Calculated properties

LiSrAlF6 in P-31c was studied in LDA, where its volume equals 12.0 Å³/atom.
Within r2SCAN+rVV10, SrCd$_{2}$Sb$_{2}$ in P$\bar{3}$m1 is found to have a volume of 30.2 Å³/atom. Measurements on it find a volume of 30.04 Å³/atom (diffraction).
calcite-type GaBO$_{3}$ was studied in r2SCAN+D3, where its volume equals 8.5 Å³/atom. When GaBO3 (R-3c) is measured, the volume is 8.53 Å³/atom (100 K, diffraction).
Within r2SCAN+D3, GdIn$_{3}$ in Pm$\bar{3}$m is found to have a volume of 24.3 Å³/atom.
Within r2SCANh, Tb3Fe5O12 in Ia-3d is found to have a volume of 11.8 Å³/atom. Experiment gives Tb3Fe5O12 (Ia-3d) a volume of 12.02 Å³/atom (diffraction).
Li(H2SeO3)(HSeO3) in Pc was studied in BEEF-vdW, where its volume equals 12.3 Å³/atom. In the lab, it shows a volume of 10.77 Å³/atom (diffraction).
Within PBEsol, CsYCdSe$_{3}$ in Cmcm is found to have a volume of 30.5 Å³/atom. Experimentally, it has a volume of 30.91 Å³/atom (153 K, diffraction).
γ-LiAlO$_{2}$ was studied in r2SCANh, where its volume equals 10.3 Å³/atom. When it is measured, the volume is 10.43 Å³/atom (345 K, diffraction).
layered LiVO2 in R-3m was studied in MS2, where its volume equals 8.8 Å³/atom.
ilmenite NaBiO3 in R-3 was studied in vdW-DF2, where its volume equals 15.5 Å³/atom. Experimentally, it has a volume of 14.31 Å³/atom (diffraction).
Heusler Ni$_{2}$TiAl was studied in HSEsol, where its volume equals 12.2 Å³/atom.
Within rVV10, cubic BaF$_{2}$ in Fm$\bar{3}$m is found to have a volume of 20.0 Å³/atom. Experiment gives it a volume of 19.86 Å³/atom (diffraction).
Within PBEsol, Ca$_{4}$Al$_{6}$WO$_{16}$ in I$\bar{4}$3m is found to have a volume of 15.2 Å³/atom. In the lab, it shows a volume of 14.85 Å³/atom (diffraction).
RbPSe$_{6}$ in Pca2$_{1}$ was studied in vdW-DF3-opt2, where its volume equals 27.9 Å³/atom. In experiments on it, the volume is 28.92 Å³/atom (293 K, diffraction).
Within LDA, Pb$_{4}$V$_{2}$O$_{4}$(Se$_{2}$O$_{5}$)(SeO$_{3}$)$_{4}$ in Fdd2 is found to have a volume of 14.0 Å³/atom. Experiment gives it a volume of 15.07 Å³/atom (296 K, diffraction).
wurtz-stannite AgCd$_{2}$GaS$_{4}$ was studied in rev-vdW-DF2, where its volume equals 23.6 Å³/atom. Measurements on it find a volume of 23.30 Å³/atom (293 K, diffraction).
B2 ScAl was studied in rVV10, where its volume equals 19.1 Å³/atom.
Within PBEsol, Ruddlesden-Popper Ba$_{3}$Zr$_{2}$S$_{7}$ in P4$_{2}$/mnm is found to have a volume of 25.9 Å³/atom. Measurements on it find a volume of 26.32 Å³/atom (153 K, diffraction).
Within vdW-DF-cx, Heusler Ni$_{2}$HfAl is found to have a volume of 13.7 Å³/atom.
rock-salt BaTe in Fm$\bar{3}$m was studied in r²SCAN, where its volume equals 44.1 Å³/atom. Experimentally, BaTe (Fm-3m) has a volume of 42.62 Å³/atom (diffraction).
Within revPBE+D3, EuIn$_{2}$As$_{2}$ in P6$_{3}$/mmc is found to have a volume of 27.0 Å³/atom. Experiment gives it a volume of 27.42 Å³/atom (90 K, diffraction).
beta-brass (CuZn) was studied in revTPSS, where its volume equals 12.2 Å³/atom. As measured, it has a volume of 12.77 Å³/atom (diffraction).
Within OFR2, PdSe in P4$_{2}$/mbc is found to have a volume of 19.7 Å³/atom. Experiment gives it a volume of 19.50 Å³/atom (153 K, diffraction).
Within HSE06, rock-salt LiH is found to have a volume of 7.9 Å³/atom. Experiment gives it a volume of 8.16 Å³/atom (diffraction).